First-principles data

r2SCAN+D3 run on trigonal ZnMn₂As₂ [P-3m1] (remark: D3 may have made this false; in its own antiferromagnetic order) finished: magnetic moment = 0.0 μB/atom
revPBE+D3 run on Heusler SnTiCo₂ finished: magnetic moment = 0.5 μB/atom [experiment: saturation moment per atom 0.472 μB (Heusler, L2_1)]
r2SCAN0 run on L12 FePd3 [Pm-3m] finished: magnetic moment = 1.2 μB/atom [experiment: saturation moment per atom 1 μB (Cu3Au type, approximate value)]
vdW-DF3-opt2 run on monoclinic CrS (remark: in its own antiferromagnetic order) finished: magnetic moment = 0.0 μB/atom
r2SCAN+rVV10 run on alpha-MnAs finished: magnetic moment = 1.8 μB/atom [experiment: saturation moment per atom 1.7 μB (NiAs type, extrapolated to 0 K, magnetization)]
rVV10 run on tetragonal CeC2 [I4/mmm] finished: magnetic moment = 0.0 μB/atom
rVV10 run on CdCl2-type NiCl₂ (remark: in its own antiferromagnetic order) finished: magnetic moment = 0.0 μB/atom
revPBE+D3 run on cubic Laves phase Rh₂La finished: magnetic moment = 0.0 μB/atom
HSE06+D3 run on gillespite (FeBaSi₄O₁₀) (remark: D3 may have made this false; in its own antiferromagnetic order) finished: magnetic moment = 0.0 μB/atom
HSE run on orthorhombic NiLa₃ [Pnma] finished: magnetic moment = 0.0 μB/atom
PBE+D3 run on tetragonal CoSc₂ [I4/mcm] finished: magnetic moment = 0.0 μB/atom
B3LYP run on orthorhombic MnLiPO₄ [Pnma] (remark: in its own antiferromagnetic order) finished: magnetic moment = 0.0 μB/atom
revPBE run on Fe2Mo3O8 [P63mc] (remark: in its own antiferromagnetic order) finished: magnetic moment = 0.0 μB/atom
AM05 run on monoclinic MoO₂ finished: magnetic moment = 0.0 μB/atom
r2SCAN+rVV10 run on cubic La₃S₄ [I-43d] finished: magnetic moment = 0.0 μB/atom
BEEF-vdW run on D03 GaFe₃ finished: magnetic moment = 1.7 μB/atom
r2SCAN+D4 run on Ni3TeO6 [R3] (remark: in its own antiferromagnetic order) finished: magnetic moment = 0.0 μB/atom
BLYP run on Heusler Mn2VAl [Fm-3m] finished: magnetic moment = 0.5 μB/atom [experiment: saturation moment per atom 0.5 μB (L2_1 Heusler)]
GGA-PBE run on hexagonal AlSc₂ [P6₃/mmc] finished: magnetic moment = 0.0 μB/atom
r2SCAN+D4 run on orthorhombic CrOCl [Pmmn] finished: magnetic moment = 1.0 μB/atom
OFR2 run on shandite-type Sn₂Co₃S₂ finished: magnetic moment = 0.1 μB/atom [experiment: saturation moment per atom 0.1412 μB (single crystal, 50 K, saturation magnetisation from M-H loop)]
rVV10 run on monoclinic CuBa₂TeO₆ [C2/m] (remark: in its own antiferromagnetic order) finished: magnetic moment = 0.0 μB/atom
optB86b-vdW run on tetragonal USi₂ (remark: in its own antiferromagnetic order) finished: magnetic moment = 0.0 μB/atom
PBE+D3 run on orthorhombic Co₂Si finished: magnetic moment = 0.2 μB/atom